Simulation summary

WC run on copper(I) selenide (space group Pn-3m, no. 224) finished: mean atomic volume = 23.5 Å3/atom [expt.: Cu2Se (F-43m): volume = 16.60 Å³/atom (diffraction)]